Simulation summary

Crystal  Space group  lab value  Theory  Calculated E_gap [eV]
Lu2HfO5  Cc, No. 9  -  DFT-HSE06  6.2
SrBiO2Cl  Cmcm, No. 63  band gap = 3.5 eV (powder)  DFT-HSE06  4.5
K3VO4 (tripotassium orthovanadate)  P-1, No. 2  -  DFT-HSE06  5.6
Hf3Zr5N  P3m1, No. 156  -  DFT-r2SCAN  0.0
ordered Mg0.5Zn0.5O  Cm, No. 8  Mg0.5Zn0.5O (alloy, P63mc): band gap = 4.5 eV (film)  DFT-HSE06  3.8
LuOCl (lutetium oxide chloride)  P4/nmm, No. 129  -  DFT-HSE06  6.2
Zn2P2Se6  R-3  -  r²SCAN+D4  1.7
La2MgTiO6 (lanthanum magnesium titanate)  R-3, No. 148  -  an optimally tuned hybrid with spin-orbit coupling  5.4
K3TaSe4  I-43m, No. 217  -  DFT-HSE06  2.9
NaRhF6  I-4m2, No. 119  -  DFT-HSE06  2.3
TlFeCl6  R-3, No. 148  -  r²SCAN+U  1.4
La4O5Te  I-4  -  DFT-HSE06  2.8
RuRhZnSb  P4/nmm, No. 129  -  DFT-r2SCAN  0.0
HfHg  Pm-3m  -  DFT-r2SCAN  0.0
Tl2CdSnS4  I-42m  -  DFT-HSE06  1.5
ordered Hf0.5Ti0.5H3  Pmna, No. 53  -  DFT-r2SCAN  0.0
Ta2Nb3C3Te4  P3m1, No. 156  -  DFT-PBE  0.0
AgBiSiTe4  I-4  -  r²SCAN+rVV10  0.0
RaFeO3  P6_3mc, No. 186  -  r²SCAN+U  0.7
NaSbS2 (sodium metathioantimonite)  Cc, No. 9  NaSbS2 (C2/c): optical gap = 1.73 eV (at room temperature, by diffuse reflectance, on a powder)  DFT-HSE06  1.7
K2CuAuBr6  P21/c  -  DFT-HSE06  0.7
Rb2Se (dirubidium selenide)  Pnma, No. 62  -  DFT-HSE06  2.7
K2PdF4  I4/mmm  -  DFT-r2SCAN  2.6
K2NaCu3P2  R3m, No. 160  -  HSEsol  1.7
NaIF6  R-3, No. 148  -  DFT-HSE06  5.4
AlP3O9 (aluminium metaphosphate)  P-3c1, No. 165  -  DD-r²SCANH  10.6
ordered Ba0.5Sr0.5NbO3  P4/mmm, No. 123  -  DFT-r2SCAN  0.0
PdCl2 (palladous chloride)  C2/m, No. 12  -  DFT-HSE06  2.2
BaGeF6 (barium fluorogermanate)  R-3m, No. 166  -  DFT-HSE06  8.6
CsAgP2  C2/m  -  r²SCAN+rVV10  0.4
Na2MgAlF7  Imma  -  DFT-r2SCAN  7.8
PbClF (lead chloride fluoride)  Fddd, No. 70  PbClF (P4/nmm): band gap = 5.2 eV (single crystal, reflection spectroscopy)  DFT-HSE06  4.3